{"formula": "Ga7AlO12", "sg": "P-1", "xc": "DFT-r2SCAN", "calculated band gap [eV]": 3.23}
{"formula": "DyAgTe2", "sg": "P-42_1m", "xc": "r2SCAN+rVV10", "remark": "4f levels left out", "calculated band gap [eV]": 1.05}
{"formula": "L21 Rh2MnAl", "xc": "DFT-r2SCAN", "calculated band gap [eV]": 0.00}
{"formula": "argyrodite-type Ag7TaS6", "sg": "Pc", "xc": "r2SCANh", "calculated band gap [eV]": 1.65}
{"formula": "AlTaO4", "sg": "Pbcn", "xc": "DFT-HSE06", "calculated band gap [eV]": 5.02}
{"formula": "PbBiO(AsO4)", "sg": "P-1", "xc": "DFT-HSE06", "calculated band gap [eV]": 4.28}
{"formula": "Ti2Sn3O10", "sg": "Cmm2", "case": "start: r²SCAN", "xc": "GW (G0W0 from r2SCAN)", "calculated band gap [eV]": 3.88}
{"formula": "defect chalcopyrite HgAl2Se4", "sg": "I-4", "xc": "G0W0 with spin-orbit coupling", "calculated band gap [eV]": 2.81}
{"formula": "Tl4SnI6", "sg": "P4/mnc", "xc": "DFT-HSE06", "calculated band gap [eV]": 1.88}
{"formula": "NiIn24Si11S36", "sg": "P1", "xc": "DFT-HSE06", "calculated band gap [eV]": 1.00}
{"formula": "CuVO3", "sg": "C2/c", "xc": "DFT-HSE06", "calculated band gap [eV]": 2.12}
{"formula": "MgZrO3", "sg": "R3c", "xc": "G0W0 with spin-orbit coupling", "calculated band gap [eV]": 7.20}
{"formula": "Li3ScO3", "sg": "P-31m", "xc": "DFT-HSE06", "calculated band gap [eV]": 5.90}
{"formula": "NaHoGeO4", "sg": "Pnma", "xc": "DFT-HSE06", "remark": "4f levels left out", "calculated band gap [eV]": 5.51}
{"formula": "LiSbF4", "sg": "P212121", "case": "no spin", "xc": "r2SCAN+rVV10", "calculated band gap [eV]": 5.74}
{"formula": "CdSc2S4", "sg": "Fd-3m", "measured": "optical gap = 2.3 eV (spinel, optical absorption)", "xc": "DD-r2SCANH with spin-orbit coupling", "calculated band gap [eV]": 2.28}
{"formula": "Y(NO3)3", "sg": "P2_1/c", "xc": "DFT-HSE06", "calculated band gap [eV]": 5.36}
{"formula": "CaSc2O4", "sg": "Pnma", "xc": "DFT-HSE06", "calculated band gap [eV]": 5.25}
{"formula": "CuCdGaS3", "sg": "C222_1", "xc": "DFT-r2SCAN", "calculated band gap [eV]": 0.97}
{"formula": "SbSe2", "sg": "C2/m", "xc": "an optimally tuned hybrid with spin-orbit coupling", "calculated band gap [eV]": 1.10}
{"formula": "La2Y3Ru2", "sg": "C2/c", "xc": "DFT-r2SCAN", "calculated band gap [eV]": 0.00}
{"formula": "LuThIr4", "sg": "F-43m", "xc": "DFT-r2SCAN", "calculated band gap [eV]": 0.00}
{"formula": "Ta2CrB6", "sg": "P6/mmm", "xc": "r2SCAN+rVV10", "calculated band gap [eV]": 0.00}
{"formula": "B2 HfRh", "measured": "HfRh (phase not stated): band gap = 0 eV (a metal, no gap)", "xc": "r2SCAN+rVV10", "calculated band gap [eV]": 0.00}
{"formula": "Mg2TaN3", "sg": "Cmc2_1", "xc": "DFT-HSE06", "calculated band gap [eV]": 4.17}
{"formula": "tetragonal ZnP2", "measured": "band gap = 2.22 eV (4.2 K, indirect absorption edge)", "xc": "DFT-HSE06", "calculated band gap [eV]": 2.15}
{"formula": "GaCr4Se8", "sg": "F-43m", "xc": "DFT-r2SCAN", "calculated band gap [eV]": 0.00}
{"formula": "YPSe4", "sg": "P-1", "xc": "DFT-HSE06", "calculated band gap [eV]": 1.80}
{"formula": "Sn2GeO6", "sg": "P4_2/mnm", "xc": "DFT-HSE06", "calculated band gap [eV]": 2.94}
{"formula": "Ir8SbAs23", "sg": "Pm", "xc": "DFT-HSE06", "calculated band gap [eV]": 0.70}
{"formula": "Hf2Ta2VAlC4", "sg": "P6_3/mmc", "xc": "DFT-r2SCAN", "calculated band gap [eV]": 0.00}
{"formula": "Ba3GaN3", "sg": "P6_3/m", "xc": "DFT-HSE06", "calculated band gap [eV]": 1.18}